MnPtSb [F-43m]; WC; density of states N(E) averaged over approximately E_F ± 0.4 eV: 0.322 states/eV per atom; spin polarization near the Fermi level: 58.17 %; largest local magnetic moment (spin contribution): 3.936 μ_B [expt.: ordered moment = 4.02 μB (for Mn, XMCD sum rules)]
Al3GaO6 [R3], Zn substituting for Ga, 1 in 4; GGA-PBEsol; net spin magnetic moment per cell: 1 μ_B; largest local magnetic moment (spin contribution): 0.119 μ_B
ordered Sr0.5Ca0.5H2, (010) film, ~14 Å thick, indexed on the ordered crystal's axes, outermost H replaced by Cl; HSE06; valence band maximum below the vacuum level: 6.10 eV
(010)-oriented CrWB2 surface [Amm2], slab thickness = 9.1 Å; GGA-PBE (remark: doubtful); density of states N(E) averaged over approximately E_F ± 0.2 eV: 0.663 states/eV per atom
ordered GeS1.4Se0.6 [P3m1], Te_{Se} (site 2 of 3), 1 out of 12; r2SCAN+D3(BJ)-ATM; density of states N(E) averaged over approximately E_F ± 0.4 eV: 0.126 states/eV per atom
(11-20)-oriented AgAl surface [P-6m2], slab thickness = 7.3 Å; GGA-PBEsol; density of states N(E) averaged over approximately E_F ± 0.2 eV: 0.305 states/eV per atom
Os [P63/mmc], (11-20) surface, 12.4 Å film; PET-OMat-S (machine-learned potential); surface energy γ: 3.83 J m-2
(100)-oriented α-diplatinum silicide surface, slab thickness = 4.0 Å; WC; E_vac − E_F: 5.39 eV [expt.: Pt2Si (I4/mmm): work function = 5.6 eV (approximate mid-value of reported values)]
(10-10)-oriented YAgSi surface [P-62m], slab thickness = 18.0 Å; GGA-PBEsol; calculated E_g: 0.00 eV
LaB2C2 [P4/mbm]; GGA-PBEsol; density of states N(E) averaged over approximately E_F ± 0.4 eV: 0.195 states/eV per atom; shear modulus (VRH average): 121.7 GPa; Young's modulus E in the Hill approximation: 295.8 GPa; second-order elastic constant C11: 438.1 GPa; second-order elastic constant C12: 179.1 GPa; second-order elastic constant C13: 57.99 GPa
(11-20)-oriented ordered W0.5Mo0.5N surface [P3m1], slab thickness = 8.7 Å; GGA-PBEsol; density of states N(E) averaged over approximately E_F ± 0.2 eV: 0.558 states/eV per atom
Sn3S2Se4 [C2/m]; r2SCAN+D3(BJ) (remark: doubtful); direction-averaged hole mass m_h (harmonic mean): 2.232 m_0
(110)-oriented ordered CoGa0.5Al0.5 surface [P4/mmm], slab thickness = 8.1 Å; LDA (remark: doubtful: it includes the strain energy of another functional's geometry); surface energy γ: 2.36 J m-2
Hf3Ta9In10 [C2/m]; SevenNet-0 (machine-learned potential); shear modulus (VRH average): 33.41 GPa; Young's modulus E in the Hill approximation: 91.89 GPa; maximum zone-centre phonon frequency ω_max of the modelled cell: 206.3 cm⁻¹; mixing enthalpy with respect to P63/mmc Ta6In5 and P63/mmc Hf6In5: 1.172 meV/atom
GaScAl2O6 [P21/c]; r²SCAN; calculated E_g: 3.55 eV
(010)-oriented CoNiCu surface [Imm2], slab thickness = 7.0 Å; GGA-PBEsol; average nearest-neighbour interatomic distance: 2.408 Å; separation of the film's two opposite outermost atomic planes: 5.322 Å; minimum nearest-neighbour distance: 2.376 Å
Hf2Ta2NbC5 [Cm]; GGA-PBE (remark: doubtful: it relaxed to a cell whose proportions differ from the given one's by over 8%); density of states N(E) averaged over approximately E_F ± 0.4 eV: 0.278 states/eV per atom
BiSb [R3m], (11-20) surface, 4.5 Å film; HSE06@PBE (remark: doubtful: the step to a band edge, which was taken from another method's bands, may not hold here); electron affinity: 4.13 eV
(010)-oriented TiGeO4 surface [Cmmm], slab thickness = 9.6 Å; GGA-PBE; valence band maximum below the vacuum level: 7.42 eV
Nb2CrMnP2 [Pmn2_1]; GGA-PBEsol; net magnetic moment μ: 0.47 μ_B/atom
CdAlGaS4 [I-4]; LAK (remark: doubtful); direction-averaged hole mass m_h (harmonic mean): 0.583 m_0
ordered PbZr0.5Ti0.5O3 [Amm2]; GGA-PBE (remark: doubtful); effective mass of electrons: 0.34 m_0
SnBiSbTe4 [R3m], sheet, 1-layer-thick film; PBE+rVV10L (remark: doubtful); valence band maximum below the vacuum level: 4.99 eV
ordered Hf0.5Zr0.5O2 [P2_1/m]; GGA-PBE; a: 6.370 Å; unit-cell edge length b: 3.607 Å; c-axis lattice parameter: 6.373 Å
GaAlN2 [Cm], O substituting for N (site 4 of 6), 1 in 18; GGA-PBE; a: 11.74 Å; unit-cell edge length b: 3.178 Å; c-axis lattice parameter: 7.556 Å; doped-site bond distance d_avg, averaged over the 4 nearest neighbours: 2.015 Å; ΔV_atom/V_atom: 1.250 %
WMo2S6 [Cm], sheet, 2 layers; PBE+D3(BJ) (remark: doubtful); valence band maximum below the vacuum level: 5.37 eV
(11-20)-oriented Pb2CGe surface [R3m], slab thickness = 8.2 Å; GGA-PBEsol; density of states N(E) averaged over approximately E_F ± 0.2 eV: 0.377 states/eV per atom
SnPt3SSe7 [Pm], V_{Pt}^{0} (next to 2 S and 4 Se), 24-site supercell; PBE+D3(BJ); density of states N(E) averaged over approximately E_F ± 0.4 eV: 0.333 states/eV per atom
CaHfNi2C2 [P-4m2]; GGA-PBEsol; density of states N(E) averaged over approximately E_F ± 0.4 eV: 0.460 states/eV per atom
Ca2PbF6 [P-3m1]; RPBE (remark: doubtful); effective mass of electrons: 0.79 m_0
Li2PNO2 [Cmc2_1], C_{N}, 25% C substitution; GGA-PBEsol; net spin magnetic moment per cell: 1 μ_B; largest local magnetic moment (spin contribution): 0.345 μ_B
TaNb2V3N6 [Amm2]; r²SCAN; density of states N(E) averaged over approximately E_F ± 0.4 eV: 0.255 states/eV per atom; mixing enthalpy with respect to P-62m TaNb5N6 and P-62m TaV5N6: 18.64 meV/atom